compound	symmetry	case	method	remark	result	observed
InGaBAs3	P1, #1	-	PBE0	-	theoretical largest energy gap near the Fermi level 1.272 eV; theoretical gap between the highest occupied and lowest unoccupied levels 1.272 eV	-
2H ε-gallium monoselenide	-	Pb_Se defect (site 2 of 2), 1-in-16 replacement	hybrid DFT (HSE06)	doubtful	theoretical largest energy gap near the Fermi level 0.444 eV	undoped GaSe (layered bulk, P-6m2): band gap 2.1 eV (photoluminescence)
nickel orthogermanate	Fd-3m, #227	P_O defect, 1-in-32 replacement	hybrid DFT (HSE06)	-	theoretical largest energy gap near the Fermi level 1.155 eV; theoretical gap between the highest occupied and lowest unoccupied levels 0.595 eV; net spin magnetisation per cell 31 μB; maximum site-projected spin moment 1.719 μB	-
dimagnesium tricarbide	Pnnm, #58	Li_Mg defect, 1-in-16 replacement	hybrid DFT (HSE06)	-	theoretical largest energy gap near the Fermi level 2.060 eV; theoretical gap between the highest occupied and lowest unoccupied levels 0.000 eV	-
Cd2Zn2Se3Te	R3m, #160	-	hybrid DFT (HSE06)	-	theoretical largest energy gap near the Fermi level 1.361 eV; theoretical gap between the highest occupied and lowest unoccupied levels 1.361 eV	-
Rb2P3	Fmmm, #69	H_i (q = 0) defect, simulation box of 30 atoms	DD-r2SCANH	-	theoretical largest energy gap near the Fermi level 1.471 eV; theoretical gap between the highest occupied and lowest unoccupied levels 1.471 eV; net spin magnetisation per cell 1 μB; maximum site-projected spin moment 0.150 μB	-
Sr2CaNAs	Imma, #74	Bi_As defect, 1-in-8 replacement	hybrid DFT (HSE06)	-	theoretical largest energy gap near the Fermi level 1.035 eV; theoretical gap between the highest occupied and lowest unoccupied levels 1.035 eV	-
InGaAl2S6	C2/c, #15	-	HSEsol	-	theoretical largest energy gap near the Fermi level 2.329 eV; theoretical gap between the highest occupied and lowest unoccupied levels 2.329 eV	-
Rb2GeAs2	Ibam, #72	-	DD-r2SCANH	-	theoretical largest energy gap near the Fermi level 2.051 eV; theoretical gap between the highest occupied and lowest unoccupied levels 2.051 eV	-
SnPtO4	I41md	F substituting for O (next to 1 Pt and 2 Sn), 1 in 16	HISS	-	theoretical largest energy gap near the Fermi level 2.666 eV; theoretical gap between the highest occupied and lowest unoccupied levels 2.666 eV; net spin magnetisation per cell 1 μB; maximum site-projected spin moment 0.607 μB	-
Cu2InAlTe4	I-4, #82	Ge_In defect, 1-in-5 replacement	DFT (r2SCAN)	doubtful: the run may have ended in a false, metastable or unconverged electronic or spin state	theoretical largest energy gap near the Fermi level 0.648 eV; theoretical gap between the highest occupied and lowest unoccupied levels 0.000 eV	-
RaSb2O6	P-31m, #162	-	hybrid DFT (HSE06)	-	theoretical largest energy gap near the Fermi level 4.585 eV; theoretical gap between the highest occupied and lowest unoccupied levels 4.585 eV	-
Si7CGe6	R3, #146	Al_Si defect (site 3 of 3), 1-in-14 replacement	DFT (r2SCAN)	-	theoretical largest energy gap near the Fermi level 0.646 eV; theoretical gap between the highest occupied and lowest unoccupied levels 0.000 eV	-
CaAl2B2O7	R32, #155	In_Al defect, 1-in-8 replacement	SG4	-	theoretical largest energy gap near the Fermi level 4.306 eV; theoretical gap between the highest occupied and lowest unoccupied levels 4.306 eV	-
enargite-type copper selenophosphate	-	-	HSE12	-	theoretical largest energy gap near the Fermi level 1.725 eV; theoretical gap between the highest occupied and lowest unoccupied levels 1.725 eV	optical gap 1.4 eV (at room temperature, by diffuse reflectance, on a powder)
Sr2ScNbO6	C2/m, #12	-	DFT (LDA)	-	theoretical largest energy gap near the Fermi level 2.892 eV; theoretical gap between the highest occupied and lowest unoccupied levels 2.892 eV	-